First-principles data

Formula  Symmetry  Case  Method  Remark  Result  experiment
ScPd2Ga4  R-3m, #166  +1% axial strain in the [11-20] direction  PBEsol+DMFT  -  computed band gap 0.00 eV  -
Cr (chromium)  Im-3m, #229  -1% equibiaxial strain in (001)  MEAM (force field)  -  volume 11.8 Å³/atom  unstrained Cr (Im-3m): volume = 11.99 Å³/atom (diffraction)
Ni2PdCuIn8  P422, #89  -  DFT (r2SCAN)  -  density of states within about 0.4 eV of the Fermi level 0.441 states/eV per atom  -
Nb2MoNi  Fm-3m, #225  -  BEEF-vdW  -  computed band gap 0.00 eV  -
Hf6PtAl2  P-62m, #189  +1.6% axial strain in the [1-100] direction  DFT (r2SCAN)  -  density of states within about 0.2 eV of the Fermi level 0.730 states/eV per atom; energy relative to the unstrained cell 2.610 meV/atom; uniaxial stress, positive in tension 2.596 GPa  -
PdHgIn4  R-3m, #166  -  DFT (r2SCAN)  -  computed band gap 0.00 eV  -
KCo2Se2  I4/mmm, #139  -  hybrid DFT (HSE06)  -  magnetic moment 0.94 μB/atom  -
PdCuAsSeS  Cmc21  -  DFT (r2SCAN)  -  density of states within about 0.2 eV of the Fermi level 0.323 states/eV per atom  -
TaNi  Pm-3m  on the lattice of TaCu  DFT (r2SCAN)  -  magnetic moment 0.43 μB/atom  -
perovskite potassium nickel trifluoride  Pm-3m, #221  +1.5% equibiaxial strain in (001)  hybrid DFT (HSE06)  -  largest spin moment on one atom 1.765 μB  unstrained KNiF3 (perovskite, Pm-3m): ordered moment = 1.9 μB (for Ni, neutron diffraction)
rhombohedral lithium niobate  R3c, #161  -  GW (G₀W₀@PBE)  -  computed smallest direct gap 5.037 eV  smallest direct gap = 3.8 eV (single crystal, optical absorption)
YRu3Si2  P6/mmm, #191  -  DFT (r2SCAN)  -  lattice constant a 5.545 Å; lattice constant c 3.598 Å; density 7.770 g/cm³; mean distance to the nearest neighbour 2.540 Å; shortest distance from Si to its first shell of neighbours 2.408 Å; longest distance from Si to its first shell of neighbours 2.408 Å  -
AgAlPbS4  C2  -  PET-OMAD-S (machine-learned potential)  -  lowest optical phonon at the zone centre (negative if imaginary) 27.21 cm⁻¹  -
GdTaS4  C2/c, #15  -  SevenNet-0 (machine-learned potential)  -  bulk modulus 56 GPa  -
Fe3Pd3Mn2  Pmmm, #47  +1.6% equibiaxial strain in (001)  DFT (r2SCAN)  not the ground state  volume 14.3 Å³/atom  -
TaNb2ReS8  P-6m2  -  MACE-MPA-0 (machine-learned potential)  doubtful: it includes the strain energy of another functional's geometry  formation energy -0.84 eV/atom  -
K2Sn4SeS7  P1  +3% biaxial strain in the (010) plane  DFT (r2SCAN)  doubtful  hole mass (harmonic mean over directions) 2.848 m_e  -
CaInF6  Fm-3m  -  SCAN+rVV10  -  volume 19.9 Å³/atom  -
Ti2NbMoSe8  Cm, #8  -  r2SCAN+rVV10  -  density of states within about 0.4 eV of the Fermi level 0.455 states/eV per atom; spin polarisation near the Fermi level 18.28 %; largest spin moment on one atom 0.455 μB  -
BeAg2SnTe4  Ama2, #40  -  DFT-PBEsol  -  formation energy -0.10 eV/atom  -
Ir4CoAl5  P4/mmm, #123  -  DFT-PBEsol  -  reflectance at 589 nm 50.00 %; refractive index at 589 nm 2.872; extinction coefficient at 589 nm 2.826; refractive index at 193 nm 2.562; extinction coefficient at 193 nm 1.531  -
Sn3Sc6Te11Se  Cm, #8  -  rev-vdW-DF2  -  formation energy -0.96 eV/atom  -
Li4Au3Sb  I4/mmm, #139  -  DFT (r2SCAN)  -  computed band gap 0.00 eV  -
PdS5  C2/m, #12  -  PBEsol+DMFT  -  largest lasting moment of a d shell in the paramagnet 0.000 μB; largest instantaneous moment of a d shell 0.823 μB  -